Simulation summary

hybrid DFT (HSE06) gives a neutral vacancy on the Cl sublattice (2-fold site) in potassium manganese chloride in I4/mcm, No. 140 (periodic cell with 30 atoms) a theoretical widest gap near the Fermi level of 4.574 eV and a theoretical gap between filled and empty levels of 0.000 eV. hybrid DFT (HSE06) gives a Sn dopant on an Al site (site 2 of 3) in In$_2$Al$_3$P$_3$As$_2$ in Imm2, No. 44 (1-in-15 replacement) (remark: doubtful: it includes the strain energy of another functional's geometry) a substitution energy of 2.43 eV. hybrid DFT (HSE06) gives In2TeS in Pmn21 (remark: doubtful: the k-points may have missed a band edge, or a crossing of bands) a mean electron mass of 0.26 electron masses. DFT (r2SCAN) predicts that a slab model of the (11$\bar{2}$0) surface of MgSc$_2$Au$_4$In (roughly 12 Å in thickness, a {110} face of the cubic parent, outermost indium substituted with gallium) has a density of states within about 0.2 eV of the Fermi level of 0.495 states/eV per atom. hybrid DFT (HSE06) gives HfTiV$_2$N$_4$ in R3m, No. 160 a theoretical band gap of 0.00 eV. DFT (PBEsol) gives the (100) surface of TiAg4 in I4/m (6.4 Å film) a surface energy of 1.81 J/m². MACE-MPA-0 (machine-learned potential) gives Nb$_3$CoRu$_2$Si$_3$ in Amm2, No. 38 (remark: doubtful: the cell and its end members may not have kept one structure) an energy of mixing from NbRuSi and NbCoSi in the P-62m structure of -1.775 meV/atom. MACE-MPA-0 (machine-learned potential) predicts that Cu$_2$CdSnSe$_3$Te in Cm, No. 8 has an energy of formation of -0.34 eV per atom. hybrid DFT (HSE06) gives a neutral S-on-Se antisite (next to 3 Pb and 3 Sn) in Pb$_3$Sn$_2$S$_3$Se$_2$ in Cm, No. 8 (30-atom cell, μ$_i$ = μ$_i$(pure element)) a defect formation energy of 0.10 eV. DFT (r2SCAN) gives Sc substituting for Y in Y2Pd9Te in P4/mmm (1 in 4) a lattice constant a of 4.061 Å, a lattice constant c of 12.23 Å, a mean distance from the doped site to its 12 nearest neighbours of 2.840 Å and a change in volume per atom of -1.083 %. DFT (r2SCAN) predicts that a neutral vacancy on the O sublattice (3-fold site) in YWO$_4$ in Cmmm, No. 65 (periodic cell with 24 atoms) (remark: doubtful: the result may have an error that comes from the set-up or the analysis) has a mean outward shift of the defect site's first shell of neighbours of 0.345 Å. optB88-vdW predicts that a (110)-oriented surface of Sr$_5$N$_2$S$_2$ in C2/m, No. 12 (t$_{film}$ = 13.4 Å) has an ionization potential of 3.34 eV. DFT (r2SCAN) gives a (11$\bar{2}$0)-oriented surface of BaAg$_2$Al in R$\bar{3}$m, No. 166 (t$_{film}$ = 11.4 Å) a theoretical band gap of 0.00 eV. PET-OMAD-S (machine-learned potential) predicts that a neutral Cu-on-Hf antisite (6-fold site) in Hf$_3$Cu$_4$Si$_4$ in C2/m, No. 12 (33-atom cell, μ$_i$ = μ$_i$(pure element)) has a defect formation energy of 2.79 eV. DFT (PBEsol) gives Ti2In2N in R-3m a density of states within about 0.4 eV of the Fermi level of 0.522 states/eV per atom. DFT (r2SCAN) gives FeRu$_3$P$_4$ in C2, No. 5 a transverse speed of sound in a polycrystal of 2.551 km/s and an elastic Debye temperature of 363.6 K. DFT (PBEsol) gives a (100)-oriented surface of Ni$_4$Cu$_3$Al in I4/mmm, No. 139 (t$_{film}$ = 3.6 Å) a work function of 4.95 eV. HSE06@PBE predicts that a (100)-oriented surface of Pb$_4$S$_2$SeTe in C2/m, No. 12 (t$_{film}$ = 7.0 Å) has an electron affinity of 4.62 eV. DFT (PBEsol) predicts that NbVIr$_6$ in P$\bar{6}$m2, No. 187 has a volume of 14.1 Å³ per atom. DFT (r2SCAN) gives Pb2SeTe in C2/m (remark: doubtful: the cells may differ in a second way, such as a distortion that only some of them made, so their differences needn't come from the stated change) a theoretical widest gap near the Fermi level of 0.868 eV. When PbSe0.5Te0.5 (alloy, Fm-3m) is measured, the band gap is 0.3 eV (300 K, optical gap). HSEsol predicts that Au$_3$AgSn$_3$ in R$\bar{3}$, No. 148 has a density of states within about 0.4 eV of the Fermi level of 0.294 states/eV per atom. RS-DDH gives rhombohedral BiAlO$_3$ in R3c, No. 161 a theoretical widest gap near the Fermi level of 4.140 eV and a theoretical gap between filled and empty levels of 4.140 eV. PET-OMat-S (machine-learned potential) predicts that a neutral Br self-interstitial in TlCdSbBr$_6$ in P312, No. 149 (27-atom cell, μ$_i$ = μ$_i$(pure element)) has a defect formation energy of 0.45 eV. PET-OMat-S (machine-learned potential) predicts that ScZrNi$_4$Al$_2$ in P$\bar{6}$m2, No. 187 has a bulk modulus of 132 GPa. DFT (PBEsol) predicts that a Zr dopant on a Ca site in Ca$_2$Zn$_3$InGa$_4$ in C222, No. 21 (1-in-6 replacement) has a density of states within about 0.4 eV of the Fermi level of 0.278 states/eV per atom. DFT (PBEsol) gives a (100)-oriented surface of RhAg$_2$F$_8$ in C2/m, No. 12 (t$_{film}$ = 4.8 Å) a mean distance to the nearest neighbour of 1.988 Å, a distance between the film's outermost nuclei of 2.723 Å and a shortest distance between two atoms of 1.828 Å. hybrid DFT (HSE06) gives a neutral P-on-Ga antisite in GaAlB$_2$P$_4$ in Cm, No. 8 (periodic cell with 32 atoms) a theoretical widest gap near the Fermi level of 0.813 eV and a theoretical gap between filled and empty levels of 0.813 eV. DFT (r2SCAN) gives HfPdCuGa in F$\bar{4}$3m, No. 216 an energy of formation of -0.52 eV per atom. DFT (r2SCAN) predicts that a (11$\bar{2}$0)-oriented surface of Fe$_7$Co in P$\bar{6}$m2, No. 187 (t$_{film}$ = 6.1 Å) (remark: doubtful: this method may have relaxed the cell to another structure than the given one) has a net moment of 2.74 μB per atom. LDA+U predicts that a Ni dopant on a Ge site in magnesium germanium phosphide in I$\bar{4}$2d, No. 122 (1-in-8 replacement) has a theoretical widest gap near the Fermi level of 0.570 eV and a theoretical gap between filled and empty levels of 0.000 eV. Experiment gives undoped MgGeP2 (sphalerite, F-43m) a band gap of 2.0 eV. DFT (r2SCAN) gives Ru$_2$TaNbC$_3$ in P$\bar{1}$, No. 2 a volume of 11.9 Å³ per atom. DFT (r2SCAN) predicts that a S dopant on a Ga site (3-fold site) in iron trigallide in P4$_2$/mnm, No. 136 (1-in-24 replacement) (remark: doubtful) has a substitution energy of 0.52 eV.